How well do first-principles methods describe C6H2N2TeBr2 (P21/c)?

Volume. In the lab it is 15.43 Å³/atom (173 K, diffraction). Calculations give 16.35 Å³/atom with r2SCAN.